First-principles data

r2SCAN gives γ'-MoC (space group P63/mmc) an electronic density of states near the Fermi level (within about 0.2 eV) of 0.334 states/eV per atom.
PET-MAD-S 1.6 (machine-learned potential) predicts that RbAgPo (space group P4/nmm, #129) has a softest optical mode frequency at q = 0 (negative if unstable) of 24.95 cm-1.
r2SCAN predicts that TaWMoN3 (space group R3) has an electronic density of states near the Fermi level (within about 0.2 eV) of 0.478 states/eV per atom, a direction-averaged ωp of 6.101 eV, a free-carrier plasma energy in the ab plane of 5.898 eV, a c-axis unscreened plasma energy of 6.487 eV, a mean ρ0 × λ over crystal directions of 7.425 10⁻¹⁶ Ω m² and a resistivity–mean free path product in the basal plane of 7.796 10⁻¹⁶ Ω m².
PBEsol predicts that cadmium(II) telluride ((110)-plane biaxial strain: +1%) has a mean atomic volume of 34.5 A^3/atom. Experiment gives unstrained CdTe (F-43m) a volume of 34.01 Å³/atom (diffraction).
HSE06 predicts that RuPt (space group Pm-3m, #221) (remark: without LO-TO splitting) has a highest optical phonon frequency at Γ of 166 cm-1.
PBEsol gives Ta2CuPdAl2 (space group C2/m, #12) (remark: without LO-TO splitting) a highest optical phonon frequency at Γ of 498 cm-1.
rev-vdW-DF2 predicts that AsSCl (space group P3m1, #156) has a me* of 0.47 m0.
r2SCAN predicts that WNi4 (space group I4/m, #87) (+1% [100] uniaxial strain) (remark: without LO-TO splitting) has a highest optical phonon frequency at Γ of 269 cm-1.
PET-OMAD-S (machine-learned potential) gives Ta3NbAsN3 (space group Cm, #8) a K0 of 267 GPa.
r2SCAN-L predicts that CaCd2P2 (space group P-3m1) has a mean atomic volume of 22.5 A^3/atom. Measurements on it find a volume of 22.28 Å³/atom (diffraction).
HSE06 predicts that ZnHg3S3Te (space group Pmn21, #31) has a calculated direct gap Eg,dir of 0.795 eV and a hole conductivity effective mass (directional harmonic mean) of 0.217 m0.
HSE06 gives MgAuCuSn (space group F-43m, #216) a softest optical mode frequency at q = 0 (negative if unstable) of 67.51 cm-1.
r2SCAN gives HfZr3SeTe7 (space group Pm, #6) an electronic density of states near the Fermi level (within about 0.4 eV) of 0.219 states/eV per atom.
LDA+SOC gives FrAg3S2 (space group P-3m1, #164) a calculated direct gap Eg,dir of 2.030 eV.
PET-OMat-S (machine-learned potential) predicts that LaFeF6 (space group Fm-3m, #225) ((110)-plane biaxial strain: -1.6%) (remark: without LO-TO splitting) has a highest optical phonon frequency at Γ of 594 cm-1.
rVV10 gives α-germanium monoselenide ((001)-plane biaxial strain: -1%) a mean atomic volume of 24.8 A^3/atom. When unstrained GeSe (Pnma) is measured, the volume is 22.91 Å³/atom (diffraction).